formula, symmetry, case, functional, remark, V/N [Å³ per atom], experiment
Pt3Ni4Cu, I4/mmm, at 15 GPa, rVV10, doubtful, 12.4, -
Nb8Re, I4/mmm, at 12 GPa, PET-OMat-S (machine-learned potential), -, 16.9, -
HfMoN2, P-6m2, -, PBEsol, -, 10.8, -
IrCuAl2, Cmme, at 6 GPa, optB88-vdW, -, 13.4, -
Ni3Ag2IrCu9, Cm, -, r2SCAN, doubtful, 12.4, -
TiBr2Cl, Amm2, +0.5% biaxial strain in the (100) plane, rev-vdW-DF2, -, 27.2, -
ordered Sr1.5Ca1.5Zn, P2/m, -, r2SCAN, -, 37.6, -
HfMnSe4, C2/m, -, r2SCAN+rVV10, -, 23.3, -
CaInZnSi2, I-4m2, -, mBEEF, -, 20.9, -
ordered GaAs0.4Sb0.6, R3m, -0.75% biaxial strain in the (0001) plane, vdW-DF, -, 29.3, -
Ba3Ga3Si2SbO14, P321, -, SevenNet-0 (machine-learned potential), -, 14.7, -
ScNb2O6, P21, -, MACE-MPA-0 (machine-learned potential), -, 12.4, -
NO2, P-1, at 4.5 GPa, PET-MAD-S 1.6+D3(BJ) (machine-learned potential), -, 10.5, "NO2 (P21/c) at ambient pressure: volume 13.54 Å³/atom (228 K, diffraction)"
LuMoFe, Imma, -, SevenNet-0 (machine-learned potential), -, 17.6, -
ScZr2Rh4Zn, R-3m, -3% biaxial strain in the (11-20) plane, PET-MAD-S 1.6 (machine-learned potential), -, 15.8, -
SeBr3, Cm, at 2 GPa, rev-vdW-DF2, -, 27.7, -
KRb3Li4Te4, I4mm, -1.5% biaxial strain in the (001) plane, r2SCAN, -, 31.5, -
Nb3Fe2Au, P4/mmm, -, PET-OMat-S (machine-learned potential), -, 15.5, -
Chevrel-phase Mo3Te4, -, +1% uniaxial strain along [0001], HSE06, -, 25.8, "unstrained Mo3Te4 (R-3): volume 24.94 Å³/atom (293 K, diffraction)"
LuMg2La, Fm-3m, -, PET-OMat-S (machine-learned potential), -, 28.5, -
H2CdF4, C2/m, at 7.5 GPa, PBEsol, -, 9.2, -
Ba2IrNiO6, Fm-3m, -, PBEsol, -, 12.7, -
InGa5P2As4, Pm, +1.2% biaxial strain in the (001) plane, GFN1-xTB (tight binding), -, 24.0, -
PbNbS3, Pm-3m, -, PET-MAD-S 1.6 (machine-learned potential), -, 22.8, -